Al6As3PSb2 in C2 by DFT-PBEsol → volume per atom 24.5 Å³/atom
TiAl2 in Cmmm, (010) surface, 12.2 Å film by DFT-PBE → average nearest-neighbor distance 2.729 Å, slab thickness between the outermost nuclei 10.33 Å, shortest interatomic distance d_min 2.683 Å
Zr2Si in I4/mcm, (101) surface, 4.1 Å film by DFT (LDA) → calculated band-gap energy 0.00 eV; vs lab value: bulk Zr2Si (tetragonal, I4/mcm): band gap = 0 eV (metallic, no gap)
YCoGa5 in P4/mmm, Pd substituting for Co, 1 in 4 by PET-OMat-S (machine-learned potential) → substitutional energy -0.39 eV
quartz-type GaAsO4 by DFT-PBEsol → average electronic part of the relative permittivity 3.175, orientationally averaged refractive index in the long-wavelength limit 1.782, optical birefringence (extraordinary minus ordinary) 0.034
InGaTe5 in I-4 by DFT-PBEsol → B_0 21 GPa
Zr3SiO8 in Cmmm, Sb substitutional on Zr (site 2 of 2), 1 out of 6 by PET-OMat-S (machine-learned potential) → substitutional energy 6.64 eV
Li2CuO2 in Immm by SevenNet-l3i5 (machine-learned potential) → enthalpy of formation -1.38 eV/atom; vs lab value: formation enthalpy = -778.2 kJ/mol, or -1.613 eV/atom (powder, 298 K, oxide melt drop solution calorimetry)